Simulation summary

- Y2InC (P63/mmc): SevenNet-l3i5 (machine-learned potential) incompressibility 77 GPa
- Pb3Cd2S3Te2 (R3m), +3% strain along the [1-100] axis, no transverse cell relaxation: PBEsol theoretical bandgap energy 0.54 eV
- chalcopyrite CuBSe2 (I-42d): AM05 strong-absorption onset (α = 10 μm⁻¹) 2.459 eV, spectral reflectance at 589 nm 34.60 %, refractive index at 589 nm 3.856, optical constant k at λ = 589 nm 0.053, refractive index at 193 nm 2.573, optical constant k at λ = 193 nm 2.087
- LuNb2Al4 (I4/mmm), +2% (001) biaxial strain: HSE06 density of states N(E) averaged over approximately EF ± 0.2 eV 0.362 states/eV per atom, elastic strain energy 12.33 meV per atom, average in-plane stress (tensile positive) 5.161 GPa
- MgSn3N (Pm-3m): MS0 E_form 0.47 eV/atom
- Zn4O3S (I-42m), +0.8% uniaxial strain along [110]: HSE06 electron band mass 0.21 m₀
- double perovskite Ba2LuRuO6, initial symmetry P-1: rSCAN (remark: not the ground state; doubtful: it includes the strain energy of another functional's geometry) relative total energy (Fm-3m phase taken as zero) 0.01 meV per atom
- PtPdAuGa (P4mm): HSE06 c13 153.9 GPa, c33 213.4 GPa, c44 64.05 GPa, Poisson's ratio (Voigt–Reuss–Hill average) 0.374, longitudinal sound speed in the polycrystalline material 3.947 km s⁻¹, transverse sound velocity vt of the polycrystalline aggregate 1.770 km s⁻¹
- Cu4PtAl5 (P4/mmm): PBEsol (remark: without LO-TO splitting) ω_max(Γ) 374 cm^-1
- Li2PtAl (F-43m): PBEsol volume 13.5 Å^3/atom [measured: volume 13.47 Å³/atom (diffraction)]
- anatase TiO2 (I41/amd), -1.5% uniaxial strain along [100]: PBEsol strong-absorption onset (α = 10 μm⁻¹) 3.064 eV, refractive index at 589 nm 2.761, optical constant k at λ = 589 nm 0.000, refractive index at 193 nm 2.220 [measured: unstrained TiO2 (anatase, I41/amd): refractive index 2.52 (powder, pigment)]
- TiSe2 (P42/mnm): PBEsol theoretical bandgap energy 0.00 eV [measured: TiSe2 (1T, normal state (1x1x1), P-3m1): band gap 0.07 eV (300 K, earlier equilibrium experiments)]